Computed values

Q: What does HSE06 hybrid DFT give for K2TaNbO6 in P4/mmm (+1.5% uniaxial strain along [100])?
A: The calculated electronic band gap is 2.9 eV.
Experiment gives unstrained KTa0.5Nb0.5O3 (alloy) a band gap of 3.6 eV.

Task: estimate the LAK result for InAlAsP in Pmm2.
Answer: calculated electronic band gap 1.8 eV

Task: estimate the GFN1-xTB (tight binding) result for a sheet of PtSe2 (-0.75% biaxial strain in its plane).
Answer: calculated electronic band gap 1.0 eV

Q: What does HSE06@PBE give for α-LiFeO2-type LiInO2 (at 10 GPa)?
A: The calculated electronic band gap is 3.7 eV.
Measurements on LiInO2 (I41/amd) find an optical gap of 4.0 eV (from a Tauc plot, at an unstated temperature, by diffuse reflectance, on a powder).

Task: estimate the HSE06@PBE result for wurtzite LiBr in P63mc.
Answer: calculated electronic band gap 6.1 eV
Experiment gives LiBr (Fm-3m) a band gap of 7.9 eV.

Q: What does PW91 give for Pb2TiSnO6 in P4/mmm?
A: The calculated electronic band gap is 1.9 eV.

Task: estimate the DFT (PBEsol) result for Ta3TiC4 in Cmmm.
Answer: calculated electronic band gap 0.0 eV

Task: estimate the SCAN result for Ta2O5 in Cmmm (+1.6% biaxial strain in the (001) plane).
Answer: calculated electronic band gap 2.6 eV
In experiments on Ta2O5 (phase not stated), the band gap is 4.0 eV (n-type).

Task: estimate the PBE+D3(BJ) result for TiMo2PtS8 in P3m1.
Answer: calculated electronic band gap 0.0 eV

Task: estimate the DFT-LDA result for Ga6PAs5 in Cm.
Answer: calculated electronic band gap 0.4 eV

Q: What does r2SCAN meta-GGA give for fluorite HfO2?
A: The calculated electronic band gap is 4.4 eV.
As measured, HfO2 (phase not stated) has a band gap of 5.6 eV.

Task: estimate the DFT (PBE) result for ScInO3 in Cm.
Answer: calculated electronic band gap 2.2 eV